Q: What does DFT-LDA give for the (10-10) surface of 4H-ZnSe [P63mc] (3.4 Å film)?
A: The calculated smallest direct gap is 2.137 eV.
Experimentally, bulk ZnSe (cubic, F-43m) has a band gap of 2.8 eV.

Q: What does HSE06@PBE give for a two-dimensional (2D) nanosheet of tetragonal PbF4 (lead tetrafluoride) [I4/mmm] (layer number N = 1)?
A: The E_vac − E_CBM is 7.42 eV.

Q: What does HSE03 give for a sheet of WS2 [P63/mmc] (1 layer)?
A: The calculated smallest direct gap is 2.259 eV.
Experimentally, bulk WS2 (P63/mmc) has a smallest direct gap of 1.97 eV (spectroscopic ellipsometry).

Q: What does r2SCAN meta-GGA give for monoclinic Cd3S2Te [C2/m]?
A: The volume per atom is 23.1 Å^3/atom.

Task: estimate the DFT (PBE) result for a neutral Pt antisite on the Si site (PtSi) in orthorhombic Pt3Sc2Si2 [Pbam] (28-atom simulation cell, with respect to the elemental phases).
Answer: E_f 1.87 eV

Q: What does SevenNet-l3i5 (machine-learned potential) give for tetragonal Si2GeC [P-4m2]?
A: The compression modulus is 108 GPa.

Q: What does PET-MAD-S 1.6+D3(BJ) (machine-learned potential) give for hexagonal GaAl3PN3 [P63mc]?
A: The G_H is 89.34 GPa, the VRH Young's modulus is 227.6 GPa, the elastic constant C11 is 283.9 GPa, the elastic constant C12 is 113.4 GPa, the elastic constant C13 is 97.02 GPa and the elastic constant C33 is 326.5 GPa.

Q: What does PET-OMat-S (machine-learned potential) give for tetragonal Ta4N4Se3S [I4mm]?
A: The compression modulus is 176 GPa.

Q: What does SevenNet-0+D3(BJ) (machine-learned potential) give for ZrO2 [Pca21]?
A: The volume per atom is 11.6 Å^3/atom.
When it is measured, the volume is 11.28 Å³/atom (diffraction).

Task: estimate the PET-OMat-S (machine-learned potential) result for the (10-10) surface of LaY [R-3m] (5.3 Å film).
Answer: surface energy per unit area 0.83 J/m^2

Q: What does DFT (PBEsol) give for the (11-20) surface plane of rhombohedral FePd (iron palladium) [R-3m] (thickness t = 6.7 Å)?
A: The net spin moment is 1.66 μ_B/atom.

Q: What does MACE-MPA-0 (machine-learned potential) give for a neutral vacancy on the Ti sublattice (VTi) (site 1 of 3) in monoclinic Ti3ZrO8 [P2] (24-atom simulation cell, with respect to the elemental phases)?
A: The E_f is 14.70 eV.

Q: What does rigid-ion Morse (force field) give for tetragonal TiZrSr2O6 [P4/m]?
A: The elastic Debye temperature θ_D is 602.5 K.

Task: estimate the LAK result for a neutral As-on-In antisite (site 3 of 3) in In3AlAs4 [R3m] (32-atom cell).
Answer: calculated energy gap between occupied and unoccupied states 0.098 eV

Task: estimate the PET-OMAD-S+D3(BJ) (machine-learned potential) result for a two-dimensional (2D) nanosheet of rhombohedral BiSbSeTe2 [R3m] (layer number N = 1).
Answer: formation energy per atom -0.11 eV atom⁻¹

Task: estimate the DFT (PBEsol) result for a neutral In antisite on the Ga site (InGa) in trigonal GaInAs2 [P3m1] (calculated in a cell of 36 atoms).
Answer: average outward breathing displacement of the defect's nearest neighbours 0.133 Å and maximum atomic displacement in the host lattice 0.133 Å

Q: What does optB86b-vdW give for P substituting for Te (PTe) in tetragonal SnSiTe [P4/nmm] (1/8 substitution) (remark: doubtful: it includes the strain energy of another functional's geometry)?
A: The substitution energy E_sub is 0.75 eV.

Task: estimate the MS2 result for the (100) surface plane of monoclinic Sc2O3 (scandium oxide) [C2/m] (thickness t = 11.3 Å) (remark: doubtful: it includes the strain energy of another functional's geometry).
Answer: surface energy per unit area 1.07 J/m^2

Task: estimate the r2SCAN meta-GGA result for a two-dimensional (2D) nanosheet of GeSi3H.
Answer: ionization potential (IP) 4.59 eV

Task: estimate the MACE-MPA-0 (machine-learned potential) result for monoclinic ZnSiO3 (zinc metasilicate) [C2/m].
Answer: volume per atom 9.9 Å^3/atom
Experiment gives ZnSiO3 (C2/c) a volume of 11.05 Å³/atom (diffraction).

Task: estimate the PBE0@PBE result for the (10-10) surface plane of hexagonal MgTe (magnesium telluride) [P63mc] (thickness t = 8.0 Å).
Answer: calculated bandgap 3.44 eV
In experiments on bulk MgTe (phase not stated), the band gap is 3.6 eV.

Q: What does DFT-LDA give for a neutral vacancy on the In sublattice (VIn) (4-fold site) in brownmillerite barium indate (36-atom simulation cell, with respect to the elemental phases) (remark: doubtful: it includes the strain energy of another functional's geometry)?
A: The E_f is 7.32 eV.

Q: What does PBE0@PBE give for a two-dimensional (2D) nanosheet of monoclinic SnSSe [C2/m] (3 layers thick)?
A: The ionization potential (IP) is 7.05 eV.

Q: What does DFT (PBE) give for the (110) surface plane of tetragonal PdRh [P4/mmm] (thickness t = 11.5 Å)?
A: The E_vac − E_F is 5.08 eV.

Q: What does r2SCAN meta-GGA give for the (010) surface of Sn2Ge4Se3Te3 [Cm] (12.5 Å film) (remark: doubtful: it includes the strain energy of another functional's geometry)?
A: The surface energy per unit area is 0.18 J/m^2.

Q: What does DFT (PBEsol) give for P substituting for S (PS) in rhombohedral MnS (manganese sulfide) [R-3m] (1/14 substitution)?
A: The lattice parameter a is 3.558 Å, the cell parameter along the c axis is 8.593 Å, the average distance from the dopant site to its 6 nearest neighbors is 2.389 Å and the change in average atomic volume is -1.791 %.

Q: What does DFT (PBEsol) give for hexagonal NiTiSi [P-62m]?
A: The formation energy per atom is -0.76 eV atom⁻¹.

Q: What does SevenNet-l3i5 (machine-learned potential) give for the (101) surface plane of rutile titanium dioxide [P42/mnm] (thickness t = 7.4 Å)?
A: The surface energy per unit area is 1.02 J/m^2.
When TiO2 (rutile, P42/mnm) is measured, the mean surface energy is 2.2 J/m² (calorimetry).

Q: What does DFT (PBEsol) give for the (11-20) surface plane of rhombohedral lithium niobate [R3c] (thickness t = 7.7 Å)?
A: The ionization potential (IP) is 7.20 eV.

Task: estimate the HSE06 hybrid DFT result for the (111) surface plane of diamond cubic silicon [Fd-3m] (12.6-Å-thick slab passivated with hydrogen).
Answer: E_vac − E_CBM 3.56 eV

Q: What does PET-OMAD-S (machine-learned potential) give for the (10-10) surface plane of trigonal Sn2CuAu [P-3m1] (thickness t = 14.7 Å)?
A: The surface energy per unit area is 0.75 J/m^2.

Q: What does RPBE give for Sn substituting for Al (next to 8 Al and 4 Cu) in CuAl3 [C2/m] (1 in 27) (remark: doubtful: it includes the strain energy of another functional's geometry)?
A: The substitution energy E_sub is 1.01 eV.